Computed values

Compound  Space group  System  lab value  Method  Remark  Result
Sr3LaO4  P4/nmm  -  -  r2SCAN, for the best-conducting or the mean polarisation  -  photon energy at which transitions between bands give an ε2 of 1 for the best-conducting or the mean polarisation 0.72 eV; energy of the lowest plasmon for the best-conducting or the mean polarisation 0.72 eV
VW$_{4}$  R$\bar{3}$m, #166  -  -  DFT-r2SCAN  -  formation energy -0.1 eV per atom
Zn$_{3}$BeS$_{4}$  P$\bar{4}$3m, #215  -  -  DFT-r2SCAN  -  bulk modulus 83 GPa
half-Heusler HfCoBi (110) surface  -  spin polarisation off  -  DFT-r2SCAN  -  ionization potential 4.1 eV
KHf$_{2}$V$_{3}$O$_{12}$  R$\bar{3}$c, #167  -  -  r2SCAN+U  -  bulk modulus 93 GPa
Pd3SnO8  Pmn21  -  -  AMSET without the carriers' screening of phonons (r2SCAN's bands fitted to HSE06's, with spin-orbit coupling)  -  mobility of electrons at 900 K by AMSET 3 cm²/(V s); peak power factor with electrons at 900 K by AMSET 21.5 μW/(cm K²); Seebeck coefficient with 10¹⁹ electrons per cm³ at 900 K by AMSET -615 μV/K; peak figure of merit with electrons at 900 K for an assumed lattice 1.17; mobility of electrons at 900 K by AMSET along the second-best axis 2 cm²/(V s); rate at which polar phonons scatter electrons in the pure crystal at 900 K 131.2 per ps
FeVO$_{4}$-I  -  -  formation enthalpy -277.72 kcal/mol (298 K)  r2SCAN+U  -  formation energy -2.1 eV per atom
CaNd$_{3}$Te$_{4}$  I4/mmm, #139  -  -  DFT-r2SCAN  4f levels left out  calculated band gap 0.0 eV
defect chalcopyrite CoGa$_{2}$S$_{4}$  -  -  -  DFT-r2SCAN  -  shear modulus 31 GPa; Young's modulus 78 GPa
Au  -  -  -  r2SCAN, harmonic  -  ratio of the lowest phonon gap's upper edge to its lower (1 if there is no gap) by r2SCAN 1
HfRhCu$_{2}$  I4/mmm, #139  -  -  DFT-r2SCAN  -  volume 14 Å³ per atom
Ag2 Cu1 Ta1 Te4  No. 111  temperature: 600, bands: hse06, carriers: holes, doping: 19  -  r2SCAN's bands fitted to HSE06's (with spin-orbit coupling)  -  band gap of the bands used, in HSE06 with spin-orbit coupling 1.70 eV
Mg$_{3}$TeO$_{6}$  R3, #146  -  -  DFT-HSE06  -  calculated least direct gap 5.23 eV; calculated band gap with spin-orbit coupling 5.12 eV
CrHfSbO$_{6}$  P$\bar{3}$1c, #163  -  -  r2SCAN+U  -  density 7.34 g/cm³; energy above competing phases 40 meV/atom
Ga3GeSbAs2  Imm2  -  -  r2SCAN+rVV10  -  volume 24 Å³ per atom
Pb$_{3}$Mg$_{2}$GeV$_{2}$O$_{12}$  I4$_{1}$/acd, #142  -  -  r2SCAN+U  -  formation energy -2.2 eV per atom
Ba$_{2}$Pb  Fm$\bar{3}$m, #225  -  -  DFT-r2SCAN  -  shear modulus 10 GPa; Young's modulus 26 GPa
Sc3SiB5  R32  compare: mixture  -  DFT (LDA)  -  volume in LDA 10.55 Å³ per atom; formation energy in LDA -0.841 eV per atom
NaN3  Pa-3  -  NaN3 (C2/m): bulk modulus 17.56 GPa (equation of state)  DFT-r2SCAN  -  bulk modulus 27 GPa
Al$_{4}$Rh$_{2}$O$_{9}$  P6$_{3}$/mcm, #193  -  -  DFT-HSE06  -  formation energy -2.4 eV per atom
Mg$_{2}$InBi$_{2}$  P$\bar{3}$m1, #164  -  -  DFT-r2SCAN  -  net magnetic moment 0.0 μB per atom
InSn$_{4}$Sb$_{7}$  P$\bar{3}$m1, #164  -  -  optB88-vdW  -  calculated band gap 0.0 eV
Mo2SiS6  P-3m1  temperature: 300, mass of: Mo, mass: 183.8  -  Boltzmann equation in r2SCAN+rVV10, with Mo's mass set to 183.8  -  mean lattice thermal conductivity at 300 K by the Boltzmann equation in r2SCAN, with one element's mass changed 50.39 W/(m K); lattice thermal conductivity in its best direction at 300 K by the Boltzmann equation in r2SCAN, with one element's mass changed 74.95 W/(m K); lattice thermal conductivity in its worst direction at 300 K by the Boltzmann equation in r2SCAN, with one element's mass changed 1.28 W/(m K); ratio of the best direction's lattice thermal conductivity to the worst's at 300 K by the Boltzmann equation in r2SCAN, with one element's mass changed 58.76; mean lattice thermal conductivity with one isotope of each element at 300 K by the Boltzmann equation in r2SCAN, with one element's mass changed 83.91 W/(m K); mean width of the phonons, as a share of their frequency, at 300 K by the Boltzmann equation in r2SCAN, with one element's mass changed 0.37 %
Cl5 Sm1 Tl2 (010)  No. 62  -  -  r2SCAN+rVV10  -  surface energy 0.4 J/m²
Sr$_{3}$TiGeO$_{7}$  I4mm, #107  -  -  DFT-HSE06  -  calculated least direct gap 3.86 eV
BeBON  R3m, #160  -  -  DFT-HSE06  -  calculated band gap 6.5 eV
SbOCl  P2$_{1}$/c, #14  -  formation enthalpy -374 kJ/mol (single crystal, 298 K)  r2SCAN+rVV10  -  formation energy -1.3 eV per atom
ScTiTe  Pnma, #62  -  -  r2SCAN+rVV10  -  formation energy -0.8 eV per atom
LiGaN  P$\bar{3}$m1, #164  -  -  DFT-r2SCAN  -  net magnetic moment 0.0 μB per atom
La2GaGe2  C2/m  -  -  DFT-r2SCAN  -  shear modulus 43 GPa; Young's modulus 106 GPa
SnGeTe$_{2}$ (10$\bar{1}$7) surface  R3m, #160  -  -  r2SCAN+rVV10  -  surface energy 0.3 J/m²
BaHg5  P6/mmm  (0001) surface  -  DFT-r2SCAN  -  work function 3.7 eV